DFT results

Cu4MnTe4 [I-42m] by PBEsol -> C13 52.33 GPa, C33 90.73 GPa, C44 26.49 GPa, largest atomic spin magnetic moment 3.516 μ_B, polycrystalline Poisson's ratio ν (Hill average) 0.344, longitudinal acoustic velocity (polycrystalline average) 3.672 km s⁻¹
Ti2Co3Pt3 [R-3m] by PBEsol -> C13 119.7 GPa, C33 444.6 GPa, C44 113.0 GPa, maximum phonon frequency at Γ (simulation cell) 287.0 cm⁻¹, largest atomic spin magnetic moment 1.078 μ_B, polycrystalline Poisson's ratio ν (Hill average) 0.271
CoNi3 [P63/mmc] by r2SCAN -> C13 133.2 GPa, C33 379.8 GPa, C44 67.00 GPa, largest atomic spin magnetic moment 2.075 μ_B, polycrystalline Poisson's ratio ν (Hill average) 0.329, longitudinal acoustic velocity (polycrystalline average) 6.032 km s⁻¹ [measured: CoNi3 (alloy, Fm-3m): ordered moment 1.9 μB (for Co, neutron diffuse scattering)]
GaI5Rb4 [I4] by PBEsol -> C13 3.34 GPa, C33 25.03 GPa, C44 2.66 GPa, polycrystalline Poisson's ratio ν (Hill average) 0.299, longitudinal acoustic velocity (polycrystalline average) 2.219 km s⁻¹, S-wave velocity of the polycrystalline material 1.188 km s⁻¹